crystal, space group, case, functional, remark, result, observed
ZrNbWAl9, Fmm2, -, PBEsol, -, bulk elastic modulus 132 GPa, -
PbAgBr₃, "Pm, No. 6", +1.2% biaxial strain in the (001) plane, PBEsol, -, V/N 36.0 Å3/atom, -
MgZn5Se6, P3m1, on the lattice of MgZn5S6, HSE06, -, calculated band gap 3.18 eV, -
cubic antiperovskite Ca₃GeO, "Pm3̄m, No. 221", +0.75% uniaxial strain along [001], r2SCAN, without LO-TO splitting, highest optical phonon frequency at Γ 349 cm-1, -
Ca₆SeS₅, "P6̄2m, No. 189", -, PBEsol, -, average electron effective mass 0.49 m₀, -
RbTcF6, Fm-3m, +3% biaxial strain in the (110) plane, PET-OMat-S (machine-learned potential), -, V/N 26.9 Å3/atom, -
Ga₄N₃As, "P3m1, No. 156", -1.5% biaxial strain in the (10-10) plane, AM05, -, "near-Fermi-level density of states (DOS, window half-width ≈ 0.2 eV) 0.091 states/eV per atom", -
GaZr₂C, "R3̄m, No. 166", -, r2SCAN, -, formation energy -0.86 eV per atom, -
LaScO₃ (lanthanum scandate), "P6̄m2, No. 187", -, HSE06, -, average electron effective mass 0.51 m₀, -
AlSnTe3, P-31m, -, r2SCAN+rVV10+SOC, -, calculated band gap 0.76 eV, -
RuNO₂F₆, "Cmmm, No. 65", -, LDA, -, magnetic moment 0.30 μB per atom, -
AuMoTa, "Cmmm, No. 65", -, HSE06, -, "near-Fermi-level density of states (DOS, window half-width ≈ 0.4 eV) 0.459 states/eV per atom; highest Γ-point phonon frequency of the simulation cell 253.6 cm-1", -
NbS (niobium monosulfide), "P6̄m2, No. 187", -, r2SCAN-L, -, "near-Fermi-level density of states (DOS, window half-width ≈ 0.2 eV) 0.652 states/eV per atom; mean Fermi speed 5.374 10⁵ m/s", -
SnMgPAs, "I2₁2₁2₁, No. 24", -, HSE06, -, calculated band gap 1.67 eV, -
ordered Ba₀.₅Ca₀.₅SeO₃, "R3̄, No. 148", -, r2SCAN+D3(BJ), -, orientationally averaged effective hole mass (harmonic average) 3.129 m₀, -
InPS₂Se₂, "P1, No. 1", -, r2SCAN+SOC, -, formation energy -0.44 eV per atom, -
Zr₂C (dizirconium carbide), "P3̄m1, No. 164", on the lattice of Ta2C, AM05, -, "near-Fermi-level density of states (DOS, window half-width ≈ 0.2 eV) 0.712 states/eV per atom; mean Fermi speed 3.554 10⁵ m/s", -
InTi₂C MAX phase, -, "-2.25% uniaxial strain along [0001], other dimensions held", r2SCAN, -, calculated band gap 0.00 eV, "unstrained InTi2C (P63/mmc): band gap = 0 eV (a metal, no gap)"
SnHf₂S₄Se₂, "Cm, No. 8", -, rVV10, -, bulk elastic modulus 35 GPa, -
Hf₃CO₂, "Immm, No. 71", -, PBEsol, -, V/N 11.8 Å3/atom, -
Co2SiGe2, P-3m1, -, LDA, -, "near-Fermi-level density of states (DOS, window half-width ≈ 0.2 eV) 0.475 states/eV per atom", -
GaMoHf, "I4mm, No. 107", -, HSE12s+SOC, -, "near-Fermi-level density of states (DOS, window half-width ≈ 0.2 eV) 0.749 states/eV per atom; mean Fermi speed 2.674 10⁵ m/s", -
Ba₂RbO₆At, "R3̄, No. 148", -, PBEsol, -, V/N 18.2 Å3/atom, -
Cu₈Cr, "I4/mmm, No. 139", -, HSEsol, -, magnetic moment 0.50 μB per atom, -
ordered Mg₀.₂Zn₀.₈S₀.₈Se₀.₂, "R3m, No. 160", "+3% biaxial strain in the (0001) plane, other dimensions held", LDA, -, calculated band gap 1.51 eV, -
BiSb₃S₆, "Cm, No. 8", -, rVV10, -, calculated band gap 0.56 eV, -
1T-TaS2, P-3m1, +1.2% biaxial strain in the (0001) plane, HSE06+D3(BJ), -, lowest zone-center optical phonon frequency (negative if imaginary) 234.5 cm-1, -
ZrGeO4, Cmmm, +1.6% biaxial strain in the (010) plane, HSE06, -, V/N 11.4 Å3/atom, unstrained ZrGeO4 (I41/a): volume = 10.41 Å³/atom (diffraction)
ZnAu₃Ag₂, "P4/mmm, No. 123", -, PBEsol, -, lowest zone-center optical phonon frequency (negative if imaginary) 45.95 cm-1, -
CoFe₅, "Cmmm, No. 65", -, r2SCAN, -, magnetic moment 2.49 μB per atom, -
Mo2W7, P-3m1, -, MACE-MPA-0 (machine-learned potential), -, formation energy 0.00 eV per atom, -
C54 TiSi2, Fddd, -1.2% biaxial strain in the (001) plane, MS-PBEl, -, "near-Fermi-level density of states (DOS, window half-width ≈ 0.2 eV) 0.352 states/eV per atom; total energy per atom referenced to zero strain 4.082 meV atom⁻¹; mean in-plane stress (negative in compression) -4.101 GPa", -